According to r2SCAN, monoclinic Nb6C in P2_1/m has a crystal density of 8.28 g/cm3, an E_compound − E_competing phases of 29 meV/atom, an atomisation energy per atom of 6.82 eV per atom and a Fermi-level density of states of 0.90 per eV per atom.
At the r2SCAN level, orthorhombic MoNi2Cu in Pmma shows a heat of formation of 0.0 eV per atom.
According to PBEsol+DMFT at 600 K, paramagnetic, NiO in Fm-3m (double counting: following, kelvin: 600) has a paramagnetic DFT+DMFT gap of 4.3 eV, a maximum persistent local magnetic moment along one axis in the paramagnetic state (DMFT) of 1.90 μ_B and a largest single-axis instantaneous local moment from dynamical mean-field theory of 1.91 μ_B. In the lab, NiO (rocksalt (cubic), Fm-3m) shows a band gap of 4.3 eV.
According to r2SCAN+U, monoclinic Fe2Ti2O7 in Cm has a crystal density of 3.53 g/cm3 and an E_compound − E_competing phases of 139 meV/atom.
At the r2SCAN level, orthorhombic CsRbAu2 in Amm2 shows a crystal density of 6.66 g/cm3, an E_compound − E_competing phases of 5 meV/atom and an atomisation energy per atom of 2.40 eV per atom.
At the r2SCAN level, cubic Mn2CoZn in Fm-3m shows a crystal density of 7.51 g/cm3, an E_compound − E_competing phases of 41 meV/atom, an atomisation energy per atom of 3.31 eV per atom and a Fermi-level density of states of 0.43 per eV per atom.
At the r2SCAN+rVV10 level, tetragonal ZnFe2Te4 in I-4 shows a mean atomic volume of 29 Å³ per atom.
At the r2SCAN+rVV10 level, hexagonal Mo2CoAs3 in P-6m2 shows a heat of formation of -0.3 eV per atom.
At the r2SCAN+rVV10 level, orthorhombic FeScSe3 in Cmc2_1 shows a largest local moment of 3.47 μ_B, a μ_0M_s of 0.00 T and an energy by which FM order is favored over the best competing order of -299 meV per magnetic atom.
At the r2SCAN level, Ag2NbSbO6 in R3 shows a crystal density of 6.39 g/cm3 and an atomisation energy per atom of 4.74 eV per atom.
At the r2SCAN level, orthorhombic Mn3C in Pnma shows an incompressibility of 116 GPa.
At the r2SCAN level, the (110) surface of zinc-blende BP in F-43m shows a specific surface energy of 2.1 J m-2.
According to r2SCAN+rVV10, ZnGeSb2 in Pmma has a crystal density of 5.65 g/cm3, an E_compound − E_competing phases of 38 meV/atom, an atomisation energy per atom of 2.84 eV per atom and a Fermi-level density of states of 0.08 per eV per atom.
According to r2SCAN, orthorhombic perovskite NaNiF3 has a crystal density of 4.11 g/cm3, an E_compound − E_competing phases of -23 meV/atom and an atomisation energy per atom of 4.25 eV per atom.
At the r2SCAN level, orthorhombic SiSe2 in Ibam shows a crystal density of 3.37 g/cm3 and an atomisation energy per atom of 3.76 eV per atom. When it is measured, the density is 3.65 g/cm³. When SiSe2 (phase not stated) is measured, the cohesive energy is 3.61 eV per atom (heats of formation).
According to r2SCAN+rVV10, monoclinic P2Se3 in P2_1/c (ISPIN = 1) has a crystal density of 3.93 g/cm3 and an atomisation energy per atom of 3.11 eV per atom.
At the HSE06 level, monoclinic BaLaMnF7 in P2_1/c shows a heat of formation of -3.8 eV per atom.
At the r2SCAN level, a (31-2) slab of monoclinic Mo6Co5Si7 in C2/m (ISPIN = 1) shows a specific surface energy of 2.7 J m-2.
According to a learned potential, on a structure that the potential relaxed and DFT didn't, rhombohedral Cu3VS3 in R3 has a MLIP-relaxed volume (no DFT relaxation) of 15.64 Å³ per atom, a MLIP formation energy (MLIP-relaxed structure, no DFT relaxation) of -0.492 eV per atom and a ML-potential decomposition energy (negative if stable, structure relaxed by the potential and not by DFT) of 105 meV/atom.
According to r2SCAN, monoclinic Sc2RhSi2 in C2/m has a crystal density of 4.86 g/cm3, an E_compound − E_competing phases of 18 meV/atom, an atomisation energy per atom of 5.60 eV per atom and a Fermi-level density of states of 0.50 per eV per atom.
At the r2SCAN level, triclinic CaRuO4 in P-1 shows a total magnetic moment per atom of 0.0 μB/atom.
According to r2SCAN+U, tetragonal MnV2O4 in I4_1/a has a total magnetic moment per atom of 0.1 μB/atom. Experiment gives MnV2O4 (spinel, Fd-3m) a saturation moment per atom of 0.293 μB.
At the r2SCAN+rVV10 level, rhombohedral Rb3S2F in R-3c shows a crystal density of 3.31 g/cm3, an E_compound − E_competing phases of 13 meV/atom and an atomisation energy per atom of 3.28 eV per atom.
At the r2SCAN+U level, a (010) slab of monoclinic SrLaMnSbO6 in Pc shows a specific surface energy of 1.2 J m-2.